crystal  symmetry  lab value  method  result
triclinic Y4Zr3O12  P-1, No. 2  -  hybrid DFT (HSE06)  calculated minimum vertical gap between the valence and conduction bands 5.98 eV
orthorhombic InS  Pnnm  smallest direct gap 2.58 eV (orthorhombic, single crystal, 10 K, optical absorption)  r²SCAN+rVV10  calculated minimum vertical gap between the valence and conduction bands 2.00 eV
tetragonal CaPbTe2  P4/mmm, No. 123  -  hybrid DFT (HSE06)  calculated minimum vertical gap between the valence and conduction bands 1.43 eV
monoclinic Sr2Zn2As3  C2/m, No. 12  -  hybrid DFT (HSE06)  calculated minimum vertical gap between the valence and conduction bands 0.74 eV; calculated band gap including spin-orbit coupling 0.65 eV; density ρ 5.20 g/cm³; decomposition energy (negative if stable) 3 meV/atom
phenakite-type Li2SeO4  -  -  hybrid DFT (HSE06)  calculated minimum vertical gap between the valence and conduction bands 6.32 eV; calculated band gap including spin-orbit coupling 6.27 eV
monoclinic Na4GaAl2Si3O12Cl  Cc, No. 9  -  hybrid DFT (HSE06)  calculated minimum vertical gap between the valence and conduction bands 6.34 eV
trigonal Bi4In2S9  P-3c1, No. 165  -  hybrid DFT (HSE06)  calculated minimum vertical gap between the valence and conduction bands 1.26 eV
orthorhombic BiTaO4  Pnna, No. 52  BiTaO4 (P-1): band gap 3.06 eV (powder, UV-vis diffuse reflectance)  hybrid DFT (HSE06)  calculated minimum vertical gap between the valence and conduction bands 4.50 eV